DFT results

Compound; Space group; System; Method; Remark; Result; experiment
C15 Ru₂La; -; -; MS2; -; cell volume per atom 18.5 Å³/atom; volume 19.10 Å³/atom (diffraction)
SmK₃As₂S₈; C2/c, monoclinic; geometry: r2SCAN-rVV10; HISS; 4f levels left out; theoretical energy gap 3.25 eV; band gap 2.2 eV (UV/vis/NIR spectroscopy)
chalcopyrite AgGaSe2; I-42d; -; PBE0; -; "shear modulus of a randomly oriented polycrystal 19.5 GPa; isotropic modulus of elasticity E 52.3 GPa; Poisson's ratio of a randomly oriented polycrystal 0.343; second-order elastic constant C11 75.3 GPa; second-order elastic constant C12 46.6 GPa; second-order elastic constant C13 47.4 GPa"; C11 80.1 GPa (inelastic neutron scattering), C12 51.6 GPa (inelastic neutron scattering), C13 52.6 GPa (inelastic neutron scattering)
NbInSr₂O₆; P2₁/c, monoclinic; -; revPBE+D3; -; total (electronic + ionic) dielectric constant 26.6; NbInSr2O6 (phase not stated): static permittivity 26 (ceramic, microwave frequency)
La₃Si₂; P4/mbm, tetragonal; -; DFT-r2SCAN; -; E_form -0.70 eV/atom; -
spinel silicon nitride; -; -; rVV10; -; cell volume per atom 8.6 Å³/atom; Si3N4 (P63/m): volume 10.39 Å³/atom (200 K, diffraction)
B₄C (boron carbide); Cm, monoclinic; -; DFT-r2SCAN; -; E_form -0.13 eV/atom; B4C (R-3m): formation enthalpy -17.1 kcal/mol (298 K)
wurtzite-stannite CdLi₂GeS₄; -; using the r²SCAN-relaxed structure; HISS; -; theoretical minimum direct energy gap 3.98 eV; band gap 3.1 eV
tetragonal dimanganese antimonide; -; -; HSEsol; -; spin magnetic moment μS on the manganese atom 4.50 μB; ordered moment 2.1 μB (Cu2Sb type, for Mn, Mn1 site, antiparallel to Mn2)
antifluorite potassium oxide; -; -; vdW-DF-cx; -; cell volume per atom 21.5 Å³/atom; volume 22.22 Å³/atom (diffraction)
rock-salt titanium carbide; -; -; revTPSS; -; "second-order elastic constant C33 552 GPa; second-order elastic constant C44 173 GPa; second-order elastic constant C66 173 GPa"; C44 178 GPa (single crystal, 298 K)
TaTl₃S₄; I4̄3m, cubic; geometry: r2SCAN-rVV10; DD-r2SCANH with spin-orbit coupling; -; theoretical energy gap 3.07 eV; band gap 2.6 eV
scheelite-type barium molybdate; -; -; DFT-r2SCAN; -; "second-order elastic constant C33 86.0 GPa; second-order elastic constant C44 28.6 GPa; second-order elastic constant C66 34.0 GPa"; -
CoPS3; C2/m; -; r2SCAN+rVV10; -; cell volume per atom 18.9 Å³/atom; -
CuSe₃Br; Pmna, orthorhombic; -; DFT-r2SCAN; -; cell volume per atom 26.3 Å³/atom; volume 24.80 Å³/atom (diffraction)
Ba2BiFeS5; Pnma; -; DFT-PBEsol; -; spin magnetic moment μS on the iron atom 3.13 μB; ordered moment 3.78 μB (for Fe, at a low temperature, by neutron diffraction, on a powder)
rock-salt SrO; Fm-3m; -; r2SCANh; of the electrons alone, at long wavelengths; "optical index n 1.84; optical birefringence 0.000"; refractive index 1.87 (rock-salt, at 589 nm)
InBiBa₂Se₅; Cmc2₁, orthorhombic; -; r2SCAN+D4; -; "unit-cell parameter a 4.329 Å; b 19.163 Å; c-axis length 13.284 Å"; a = 4.328, b = 19.117, c = 13.181 Å (293 K, diffraction, on the paper's own axes)
α-FeP4; P21/c; -; DFT-HSE06; -; "unit-cell parameter a 4.610 Å; b 13.580 Å; c-axis length 6.974 Å; β 101.52 degrees"; -
wurtzite AlN; P63mc; -; rVV10; -; bulk elastic modulus 190 GPa; bulk modulus 201 GPa
magnesite (magnesium carbonate); R3̄c, rhombohedral; -; r2SCAN+rVV10; -; "second-order elastic constant C33 165 GPa; second-order elastic constant C44 62.2 GPa; second-order elastic constant C66 99.0 GPa"; C33 157 GPa (Brillouin scattering), C44 54.8 GPa (ultrasonic), C66 93 GPa (Brillouin scattering)
perovskite TiYO₃; -; -; r2SCAN+U, harmonic; with Born charges and ε∞ in PBEsol+U; highest zone-centre mode frequency (LO/TO splitting included) 678 1/cm; -
PbO-type iron selenide; -; -; r2SCANh; -; E_form -0.52 eV/atom; formation enthalpy -69 kJ/mol (298 K)
Ru₃Ba₄O₁₀; Cmce, orthorhombic; -; BEEF-vdW; -; bulk elastic modulus 93 GPa; bulk modulus 113.3 GPa (X-ray diffraction to 5.4 GPa)